LDA run on CdAs2 in I4_122, #98, pressurized to 3 GPa finished: volume = 22.4 Å³ per atom
HSE06 run on SrCaAu2Zn in Imm2, #44, -1% uniaxial strain parallel to [001] (remark: without LO-TO splitting) finished: highest optical phonon frequency at Γ = 159 1/cm
GW (G0W0 from PBEsol) run on CsCuTe in P-6m2, #187 finished: theoretical lowest direct band-gap energy E_dir = 1.381 eV
r2SCAN+rVV10 run on SrSiSO6 in P312, #149 finished: m_e* = 0.60 m_0
r2SCAN run on Ca2Mg2AgAu3Zn2 in C2, #5 finished: density of electronic states g(E) within roughly 0.4 eV on either side of the Fermi level = 0.414 states/eV per atom, highest Γ-point phonon frequency of the simulation cell = 255.3 1/cm, formation energy referenced to the I-4m2 phases of CaMgAu2Zn and CaMgAg2Zn = -1.533 meV atom⁻¹
GFN1-xTB (tight binding) run on Al4P3As in R3m finished: C44 = 30.89 GPa, Poisson's ratio ν_H in the Hill approximation = 0.280, Vickers hardness (empirical model) = 5.364 GPa, longitudinal wave velocity of the polycrystalline aggregate = 6.606 km/s, polycrystalline transverse sound velocity = 3.650 km/s, θ_D from the mean sound velocity = 435.7 K
PBEsol run on NaTl2TaO4 in Cm, #8 finished: volume = 18.7 Å³ per atom
HSE06 run on Sc3Co2Ga in P4/mmm, #123, -1.2% uniaxial strain parallel to [001] finished: theoretical bandgap = 0.00 eV
HISS run on Mg3Hf2ZrPd6 in Immm, #71 finished: density of electronic states g(E) within roughly 0.4 eV on either side of the Fermi level = 0.465 states/eV per atom
PBEsol run on NaTlSe2S in Cm (remark: without LO-TO splitting) finished: highest optical phonon frequency at Γ = 313 1/cm
HSE06 run on LaNi2P2 in I4/mmm, at 2.5 GPa finished: volume = 14.9 Å³ per atom; vs experimental value: LaNi2P2 (I4/mmm) at ambient pressure: volume 15.47 Å³/atom (diffraction)
PET-OMat-S (machine-learned potential) run on SrCa2O3 in P-3m1, #164 finished: C44 = 66.81 GPa, Poisson's ratio ν_H in the Hill approximation = 0.222, longitudinal wave velocity of the polycrystalline aggregate = 6.838 km/s, polycrystalline transverse sound velocity = 4.085 km/s, θ_D from the mean sound velocity = 542.4 K
optPBE-vdW run on w-BN in P63mc finished: volume = 6.0 Å³ per atom; vs experimental value: BN (F-43m): volume 5.91 Å³/atom (diffraction)
MACE-MPA-0 (machine-learned potential) run on InGa5P3Bi3 in P3m1, #156 finished: G_Hill = 13.43 GPa, Young's modulus (Voigt–Reuss–Hill average) = 36.40 GPa, C11 = 54.42 GPa, C12 = 30.42 GPa, C13 = 33.11 GPa, C33 = 84.29 GPa
r2SCAN+D3(BJ)-ATM run on Rb3K3Te2F2 in Fmmm, #69 finished: mean electronic dielectric constant ε_∞ = 3.411, orientationally averaged refractive index in the long-wavelength limit = 1.847
BLYP run on Hf6N2O in P-31m, #162 (remark: doubtful: it includes the strain energy of another functional's geometry) finished: ΔH_f = -1.45 eV atom⁻¹
vdW-DF3-opt1 run on Na2TeI6 in P-31m (remark: without LO-TO splitting) finished: highest optical phonon frequency at Γ = 178 1/cm
r2SCAN run on Ca2PtAuP2 in P-6m2, #187, biaxial ε_∥ = +1.5%, (001) plane (remark: without LO-TO splitting) finished: highest optical phonon frequency at Γ = 305 1/cm
optB88-vdW run on HfTiGe2 in P2/m, #10 finished: volume = 17.8 Å³ per atom
PBEsol+D3(BJ) run on BaAlZn2Ga2 in P-3m1, #164 finished: theoretical bandgap = 0.00 eV
HSE06 run on LiAg3Sr4As4 in I-42m, #121 finished: volume = 24.4 Å³ per atom
LDA run on V3Mo2 in R-3m, #166 finished: theoretical bandgap = 0.00 eV
AM05 run on ZrTiBSe in R3m, #160 finished: volume = 15.4 Å³ per atom
PBEsol run on AgIn5S8 in P-42m finished: bulk modulus B = 29 GPa